First-principles data

Q: What does G₀W₀@r²SCAN, with spin-orbit coupling where it matters, averaged at 300 K, over all directions give for CdSiAsP (space group Cc) (start: r²SCAN, carriers: holes)?
A: The average effective mass of holes in one-shot GW is 0.333 m_e.

Q: What does r²SCAN give for the (210) surface of Heusler Cu2TiIn (space group Fm-3m)?
A: The vacuum work function is 4.24 eV.

Q: What does r²SCAN+rVV10 give for the (210) surface of Cd$_{4}$BeS$_{5}$ (space group I$\bar{4}$)?
A: The IP is 6.35 eV.

Q: What does r²SCAN give for MgCu$_{2}$Ga$_{3}$ (space group Immm)?
A: The ΔH$_{f}$ is -0.11 eV per atom.

Task: estimate the Boltzmann equation in r²SCAN+U result for FeTiSbO$_{6}$ (space group P4$_{2}$nm).
Answer: relative contribution of phonon coherences to the lattice thermal conductivity at 300 K (BTE, r2SCAN+U) 4.19 % and mean fractional linewidth ⟨Γ/ω⟩ at T = 300 K from the r2SCAN+U phonon Boltzmann equation 1.66 %

Task: estimate the r²SCAN result for Fe3Al (space group Fm-3m).
Answer: net magnetization 1.86 Bohr magnetons per atom
Experimentally, it has a saturation moment per atom of 1.3 μB.

Task: estimate the HSE06 result for ZnHfN$_{2}$ (space group P3m1).
Answer: minimum vertical separation between the two lowest conduction bands near the CBM (HSE06, up to 5 eV) 1.78 eV

Q: What does r²SCAN give for Ti4WN4 (space group I4/m)?
A: The shear modulus G is 185 GPa and the Young's modulus is 456 GPa.

Task: estimate the harmonic phonons in HSE06 (as a correction to r²SCAN's) result for Li2MgGeO4 (space group Pmn21).
Answer: rms vibrational amplitude of germanium along a single axis at 298 K with the HSE06 hybrid functional 0.0677 Å and HSE06 Ge-projected mean phonon frequency 301 1/cm

Q: What does r²SCAN give for BaMg2Cl6 (space group P-31m)?
A: The a-axis lattice thermal conductivity at 300 K (r2SCAN, phonon BTE) is 1.33 W/(m K), the κ$_{L}$ along b at 300 K (r2SCAN, phonon BTE) is 1.33 W/(m K), the κ$_{L}$ along c at 300 K (r2SCAN-BTE) is 0.86 W/(m K), the Λ$_{50}$ at 300 K (phonon BTE, r2SCAN) is 7.8 nm, the lattice contribution to the thermal conductivity at 300 K (directional average, single isotope per element, r2SCAN + BTE) is 1.18 W/(m K) and the four-phonon scattering rate of heat-carrying phonons normalized to their total rate at 300 K (Boltzmann equation, r2SCAN functional) is 13.3 %.

Q: What does BSE on r²SCAN give for orthorhombic InS?
A: The S K-edge linear dichroism is 0.17 Mb and the BSE depth of the lowest-energy S K-edge XAS peak below the CBM is -0.6 eV.

Task: estimate the r²SCAN result for ZrBi (space group Cmcm).
Answer: volume per atom 25.4 A^3/atom
When ZrBi (Cmcm) is measured, the volume is 24.80 Å³/atom (293 K, diffraction).